Computed values

Zn2HgSeTe2 [No. 156]
functional: PBEsol
volume: 28 Å³/atom

ordered V5Sn1.5Si1.5 [No. 189], (10-10)-plane biaxial strain: -2.4%
functional: PBEsol
volume: 14 Å³/atom

GaLi3K2O4 [No. 14], (001)-plane biaxial strain: -0.8%
functional: PET-OMat-S+D3(BJ) (machine-learned potential)
volume: 12 Å³/atom

SmMn2BSi [Cmcm]
functional: PBE
volume: 15 Å³/atom

YLaO3 [No. 156], (10-10)-plane biaxial strain: +2.25%
functional: PBE
volume: 15 Å³/atom

NiO [No. 166], -1% axial strain in the [11-20] direction
functional: PBEsol
volume: 9 Å³/atom
expt.: unstrained NiO (Fm-3m): volume 9.12 Å³/atom (diffraction)

antiperovskite SnSc3C
functional: PBEsol
volume: 18 Å³/atom

ordered Zr0.5Ti0.5Cu [No. 99], (001)-plane biaxial strain: -0.5%
functional: PBEsol
volume: 15 Å³/atom

ordered Ta0.5Nb0.5MoCo4 [No. 156], -1% axial strain in the [1-100] direction
functional: r2SCAN
remark: doubtful
volume: 13 Å³/atom

TaAgO3 [No. 63]
functional: PBEsol
volume: 17 Å³/atom
expt.: TaAgO3 (R3c): volume 12.10 Å³/atom (diffraction)

InGa3Te4 [P3m1], +0.5% uniaxial strain along [1-100]
functional: PBE+D3(BJ)
volume: 31 Å³/atom

α-MnTe
functional: SevenNet-l3i5 (machine-learned potential)
remark: doubtful: it relaxed to a cell whose proportions differ from the given one's by over 8%
volume: 23 Å³/atom
expt.: volume 24.89 Å³/atom (diffraction)

SnHgLiSb2 [No. 115]
functional: PBE
volume: 32 Å³/atom

sphalerite ZnSe
functional: r2SCAN
volume: 23 Å³/atom
expt.: volume 22.76 Å³/atom (diffraction)

Hf2ZrTiO8 [P-42m], +1.5% uniaxial strain along [100]
functional: PET-OMAD-S (machine-learned potential)
volume: 11 Å³/atom

ZnCu2Ni [No. 123]
functional: WC
volume: 11 Å³/atom
expt.: volume 12.01 Å³/atom (diffraction)

Ti3Nb3Al2C4 [P3m1]
functional: r2SCAN
volume: 13 Å³/atom

Bi2Ag3SbS6 [No. 164], at a pressure of 3 GPa
functional: LDA
volume: 20 Å³/atom

MnCuMg14O16 [No. 123]
functional: MACE-MPA-0 (machine-learned potential)
volume: 10 Å³/atom

As2OTe2 [No. 129]
functional: PBE+D3(BJ)
volume: 22 Å³/atom

Al5Ni2 [No. 139], -1.2% axial strain in the [110] direction
functional: EAM (force field)
volume: 13 Å³/atom

ordered HgSe0.4Te0.6 [No. 160]
functional: PBE
volume: 34 Å³/atom

PtNiAl2 [P21], -0.8% biaxial strain in the (010) plane
functional: PBE
volume: 14 Å³/atom

Cd5CaO6 [No. 189]
functional: PBEsol
volume: 15 Å³/atom